{"formula": "low-temperature lithium orthoarsenate", "case": "+2.4% uniaxial strain along [001]", "measured": "Li3AsO4 (Pmn21): a = 6.276 Å (powder X-ray diffraction, on the paper's own axes); unstrained Li3AsO4 (orthorhombic, Pmn21): density = 3.07 g/cm³ (288 K)", "xc": "GGA-PBEsol", "a-axis length [Å]": 6.249, "b-axis length [Å]": 5.373, "c-axis length [Å]": 5.089, "crystal density [g/cm3]": 3.105, "⟨dNN⟩ [Å]": 1.813, "distance from arsenic to the closest atom in its first coordination shell [Å]": 1.724}
{"formula": "O₆Si₂Ti", "sg": "C222, No. 21", "case": "+1% biaxial strain in the (001) plane", "xc": "GGA-PBE", "a-axis length [Å]": 5.231, "b-axis length [Å]": 9.586, "c-axis length [Å]": 5.783, "crystal density [g/cm3]": 2.291, "⟨dNN⟩ [Å]": 1.653, "distance from silicon to the closest atom in its first coordination shell [Å]": 1.628}